Calculated properties

crystal, symmetry, case, functional, remark, volume [Å³/atom], observed
ordered Co2Hf0.5Zr0.5Si2, "C2/m, monoclinic", -, MACE-MPA-0 (machine-learned potential), -, 13.5, -
rock salt cadmium(II) telluride, -, -, PBEsol, -, 27.3, CdTe (F-43m): volume = 34.01 Å³/atom (diffraction)
silver indium tungsten oxide (AgInW2O8), "I-4, tetragonal", -, MACE-MPA-0 (machine-learned potential), -, 12.9, AgInW2O8 (P2/c): volume = 12.95 Å³/atom (diffraction)
VMoSSe3, "P3m1, trigonal", -, LDA, doubtful, 18.3, -
SnGeO3, C2/m, +0.75% biaxial strain in the (001) plane, rev-vdW-DF2, -, 13.9, -
CdI2-type stannic selenide, -, -, LDA, -, 24.4, volume = 25.73 Å³/atom (diffraction)
CuPt-ordered In0.5Ga0.5P, "R3m, rhombohedral", (0001)-plane biaxial strain: +1%, PET-OMAD-S (machine-learned potential), -, 23.1, -
ordered Sn0.5Ge0.5Se0.25Te0.75, "Cm, monoclinic", uniaxial strain ε = -0.75% along [001], PBE, -, 29.5, -